Task: estimate the WC result for Al$_{2}$CS [P$\bar{4}$m2].
Answer: calculated direct band gap 1.327 eV

Q: What does EV93 give for La$_{2}$ZnSiO$_{6}$ [R$\bar{3}$]?
A: The calculated direct band gap is 4.324 eV.

Q: What does hybrid DFT (HSE06) give for Li2SiSe3 [Imm2]?
A: The calculated direct band gap is 1.807 eV and the direction-averaged hole mass m$_{h}$ (harmonic mean) is 0.820 mₑ.

Q: What does MS2 give for Cd$_{6}$Se$_{4}$TeS [Cm]?
A: The calculated direct band gap is 0.645 eV.

Q: What does hybrid DFT (HSE06) give for Be$_{3}$HgS$_{2}$Se$_{2}$ [Pmm2] ((001) biaxial strain, ε$_{∥}$ = +1.6%, ε$_{⊥}$ = 0)?
A: The calculated direct band gap is 2.377 eV.

Task: estimate the HSE06+D3(BJ) result for gamma-InSe [R3m] (+2.4% biaxial strain in the (0001) plane).
Answer: calculated direct band gap 0.663 eV
Experiment gives unstrained InSe (rhombohedral, R3m) a smallest direct gap of 1.35 eV.

Q: What does hybrid DFT (HSE06) give for Na4OBrI [I4mm]?
A: The calculated direct band gap is 3.510 eV.

Q: What does PBEsol+D3(BJ) give for AgNa$_{2}$Cl$_{3}$ [Immm] ((001) in-plane biaxial strain of -2%)?
A: The calculated direct band gap is 3.062 eV.

Q: What does DSH give for palmierite-type Nb$_{2}$Ba$_{3}$O$_{8}$ [R$\bar{3}$m] ((10$\bar{1}$0) biaxial strain, ε$_{∥}$ = -3%, ε$_{⊥}$ = 0)?
A: The calculated direct band gap is 7.839 eV.

Q: What does r²SCANh give for ordered Mg$_{0.8}$Zn$_{0.2}$O [R$\bar{3}$m] ((0001) biaxial strain, ε$_{∥}$ = +1.6%, ε$_{⊥}$ = 0)?
A: The calculated direct band gap is 4.955 eV.

Q: What does BLYP+D3(BJ) give for c-boron nitride?
A: The calculated direct band gap is 8.914 eV.
In experiments on BN (hexagonal (layered), P63/mmc), the smallest direct gap is 6.42 eV (film, 300 K, photocurrent excitation spectroscopy).

Task: estimate the hybrid DFT (HSE06) result for Sc3In2GaN6 [P3m1].
Answer: calculated direct band gap 2.290 eV

Q: What does r²SCANh give for ordered Sn$_{0.25}$Si$_{0.75}$ [Cm]?
A: The calculated direct band gap is 1.223 eV.

Q: What does DFT (r2SCAN) give for magnesium hexafluorostannate (MgSnF$_{6}$) [P312]?
A: The calculated direct band gap is 6.242 eV.

Task: estimate the hybrid DFT (HSE06) result for CuAuF$_{6}$ [R$\bar{3}$] (remark: doubtful).
Answer: calculated direct band gap 0.791 eV

Q: What does GW (G₀W₀@r²SCAN) give for AgZnCl$_{3}$ [P$\bar{3}$1m]?
A: The calculated direct band gap is 4.470 eV.